Calculated properties

- Ni$_{4}$Cu$_{3}$ in No. 146, in the Pt$_{4}$Cu$_{3}$ lattice: PBEsol+SOC near-Fermi-level density of states (DOS, window half-width ≈ 0.2 eV) 1.391 states/eV per atom, highest spin magnetic moment among all atomic sites 0.498 μ_B, highest atom-resolved orbital moment m$_{L}$ in absolute value 0.062 μ_B
- TiW2C2 in Immm, on the lattice of TiNb2C2: r²SCAN+rVV10 near-Fermi-level density of states (DOS, window half-width ≈ 0.2 eV) 0.449 states/eV per atom
- Ta$_{2}$VMo$_{2}$ in No. 166: r²SCAN+SOC near-Fermi-level density of states (DOS, window half-width ≈ 0.2 eV) 0.849 states/eV per atom
- ZrTiHfN$_{3}$ in No. 44: PBEsol near-Fermi-level density of states (DOS, window half-width ≈ 0.2 eV) 0.383 states/eV per atom, polycrystalline shear modulus in the Voigt-Reuss-Hill approximation 167.9 GPa, VRH Young's modulus 418.6 GPa, free-carrier plasma energy averaged over all directions 7.478 eV, ρ × λ (directional average) 7.181 10⁻¹⁶ Ω m², Hill-averaged Poisson ratio 0.246
- zirconium monotelluride in No. 62, in the TiTe lattice: PBEsol near-Fermi-level density of states (DOS, window half-width ≈ 0.2 eV) 0.445 states/eV per atom
- V$_{2}$PdGa in No. 123: HSE06 near-Fermi-level density of states (DOS, window half-width ≈ 0.2 eV) 0.735 states/eV per atom, Fermi velocity averaged over the Fermi surface 4.084 10⁵ m/s
- YZrSnC in No. 164, in the ScZrSnC lattice: r²SCAN near-Fermi-level density of states (DOS, window half-width ≈ 0.2 eV) 0.329 states/eV per atom
- Mo2Ru in P-3m1: r²SCAN near-Fermi-level density of states (DOS, window half-width ≈ 0.2 eV) 1.175 states/eV per atom
- WReS$_{3}$Te in No. 156, +3.38% shear, axes [0001] and [1$\bar{1}$00]: r²SCAN+rVV10 near-Fermi-level density of states (DOS, window half-width ≈ 0.2 eV) 0.380 states/eV per atom, energy relative to the unstrained structure 0.886 meV atom⁻¹, shear stress τ 0.419 GPa
- VPd3 in Pm-3m: optB88-vdW near-Fermi-level density of states (DOS, window half-width ≈ 0.2 eV) 1.228 states/eV per atom, Fermi velocity averaged over the Fermi surface 2.218 10⁵ m/s, degree of spin polarisation around E$_{F}$ 86.57 %, polycrystalline shear modulus in the Voigt-Reuss-Hill approximation 81.31 GPa, VRH Young's modulus 212.7 GPa, C$_{11}$ 256.4 GPa; vs expt.: VPd3 (I4/mmm): shear modulus = 75.5 GPa (ultrasonic sound velocities at 10 MHz)
- Cu3AsSe4 in P-43m: PBEsol near-Fermi-level density of states (DOS, window half-width ≈ 0.2 eV) 0.402 states/eV per atom, polycrystalline shear modulus in the Voigt-Reuss-Hill approximation 17.77 GPa, VRH Young's modulus 49.40 GPa, C$_{11}$ 90.35 GPa, C$_{12}$ 67.31 GPa, C$_{44}$ 23.75 GPa; vs expt.: Cu3AsSe4 (I-42m): shear modulus = 25.2 GPa (298 K, ultrasound), Young's modulus = 70 GPa (298 K)
- HfIrCuAl in No. 216: HISS near-Fermi-level density of states (DOS, window half-width ≈ 0.2 eV) 0.500 states/eV per atom, Fermi velocity averaged over the Fermi surface 5.036 10⁵ m/s, polycrystalline shear modulus in the Voigt-Reuss-Hill approximation 48.75 GPa, VRH Young's modulus 134.7 GPa, C$_{11}$ 231.5 GPa, C$_{12}$ 169.2 GPa
- Sc$_{2}$RhNi in No. 123: LDA near-Fermi-level density of states (DOS, window half-width ≈ 0.2 eV) 0.505 states/eV per atom, Fermi velocity averaged over the Fermi surface 4.914 10⁵ m/s
- Rh$_{3}$As$_{2}$ in No. 164: HSE06 near-Fermi-level density of states (DOS, window half-width ≈ 0.2 eV) 0.797 states/eV per atom
- ZrRhPtAu in No. 47: SCAN near-Fermi-level density of states (DOS, window half-width ≈ 0.2 eV) 0.091 states/eV per atom
- CoNi2Ga in P4/mmm, -3% uniaxial strain along [001], other dimensions held: rVV10 near-Fermi-level density of states (DOS, window half-width ≈ 0.2 eV) 1.136 states/eV per atom, Fermi velocity averaged over the Fermi surface 1.964 10⁵ m/s, degree of spin polarisation around E$_{F}$ -73.51 %, highest spin magnetic moment among all atomic sites 1.278 μ_B, energy relative to the unstrained structure 8.386 meV atom⁻¹, uniaxial stress (+ tensile, − compressive) -7.714 GPa
- WNiCu$_{2}$ in No. 99: HSE06 near-Fermi-level density of states (DOS, window half-width ≈ 0.2 eV) 0.506 states/eV per atom, Fermi velocity averaged over the Fermi surface 5.072 10⁵ m/s, polycrystalline shear modulus in the Voigt-Reuss-Hill approximation 73.14 GPa, VRH Young's modulus 194.3 GPa, C$_{11}$ 360.1 GPa, C$_{12}$ 103.5 GPa
- Sn$_{5}$C$_{3}$Si$_{2}$ in No. 8: r²SCAN near-Fermi-level density of states (DOS, window half-width ≈ 0.2 eV) 0.106 states/eV per atom
- AuInSn in P63mc: SCAN+rVV10 near-Fermi-level density of states (DOS, window half-width ≈ 0.2 eV) 0.408 states/eV per atom, ΔE relative to F$\bar{4}$3m 75.46 meV atom⁻¹
- GaB$_{2}$NSb$_{2}$ in No. 156: HSE06 near-Fermi-level density of states (DOS, window half-width ≈ 0.2 eV) 0.060 states/eV per atom
- LiCu$_{3}$ in No. 221, +2.4% shear, axes [110] and [001]: PBEsol near-Fermi-level density of states (DOS, window half-width ≈ 0.2 eV) 0.344 states/eV per atom, energy relative to the unstrained structure 1.324 meV atom⁻¹, shear stress τ 1.614 GPa
- TaNbN in No. 157: PBEsol+SOC near-Fermi-level density of states (DOS, window half-width ≈ 0.2 eV) 0.376 states/eV per atom
- L12 FePt$_{3}$ in No. 221, +3% axial strain along [110] at fixed cross-section: mBEEF (remark: not the ground state) near-Fermi-level density of states (DOS, window half-width ≈ 0.2 eV) 0.849 states/eV per atom, Fermi velocity averaged over the Fermi surface 3.978 10⁵ m/s, degree of spin polarisation around E$_{F}$ -21.02 %, highest spin magnetic moment among all atomic sites 3.528 μ_B, energy relative to the unstrained structure 14.05 meV atom⁻¹, uniaxial stress (+ tensile, − compressive) 10.03 GPa; vs expt.: unstrained FePt3 (Cu3Au type, Pm-3m): ordered moment = 3.3 μB (for Fe, atomically ordered, neutron diffraction)
- Ta4Mo in R-3m, +2.25% uniaxial strain along [11-20]: HISS near-Fermi-level density of states (DOS, window half-width ≈ 0.2 eV) 0.796 states/eV per atom, energy relative to the unstrained structure 6.017 meV atom⁻¹, uniaxial stress (+ tensile, − compressive) 5.160 GPa
- Zr$_{2}$RuSi$_{2}$ in No. 71, under uniaxial strain of +0.5% in the [001] direction: r²SCAN+SOC near-Fermi-level density of states (DOS, window half-width ≈ 0.2 eV) 0.517 states/eV per atom, energy relative to the unstrained structure 0.377 meV atom⁻¹, uniaxial stress (+ tensile, − compressive) 1.421 GPa
- HfAuCu$_{4}$ in No. 216, external pressure of 2 GPa: r²SCAN near-Fermi-level density of states (DOS, window half-width ≈ 0.2 eV) 0.492 states/eV per atom
- Ra$_{2}$YMoO$_{6}$ in No. 225, (001) plane strained biaxially by -1.5%: r²SCAN+rVV10 near-Fermi-level density of states (DOS, window half-width ≈ 0.2 eV) 0.368 states/eV per atom, energy relative to the unstrained structure 7.252 meV atom⁻¹, mean biaxial stress (tension positive) -5.329 GPa
- PdSn$_{2}$ in No. 225, under uniaxial strain of +3% in the [001] direction: MS0 near-Fermi-level density of states (DOS, window half-width ≈ 0.2 eV) 0.354 states/eV per atom, Fermi velocity averaged over the Fermi surface 9.806 10⁵ m/s, uniaxial stress (+ tensile, − compressive) 2.345 GPa
- MoZn2 in R-3m: LDA near-Fermi-level density of states (DOS, window half-width ≈ 0.2 eV) 0.544 states/eV per atom, Fermi velocity averaged over the Fermi surface 5.136 10⁵ m/s
- MoP in P-6m2, +1.5% shear strain between [11-20] and [1-100]: r²SCAN+D3(BJ)-ATM near-Fermi-level density of states (DOS, window half-width ≈ 0.2 eV) 0.369 states/eV per atom, Fermi velocity averaged over the Fermi surface 6.438 10⁵ m/s, free-carrier plasma energy averaged over all directions 5.537 eV, ρ × λ (directional average) 11.40 10⁻¹⁶ Ω m², energy relative to the unstrained structure 1.222 meV atom⁻¹, shear stress τ 1.814 GPa
- Y3PdZn2 in P4/mmm: r²SCAN+SOC near-Fermi-level density of states (DOS, window half-width ≈ 0.2 eV) 0.627 states/eV per atom
- LuFeNO in No. 123: WC near-Fermi-level density of states (DOS, window half-width ≈ 0.2 eV) 0.677 states/eV per atom, Fermi velocity averaged over the Fermi surface 2.429 10⁵ m/s, degree of spin polarisation around E$_{F}$ -74.63 %, highest spin magnetic moment among all atomic sites 3.389 μ_B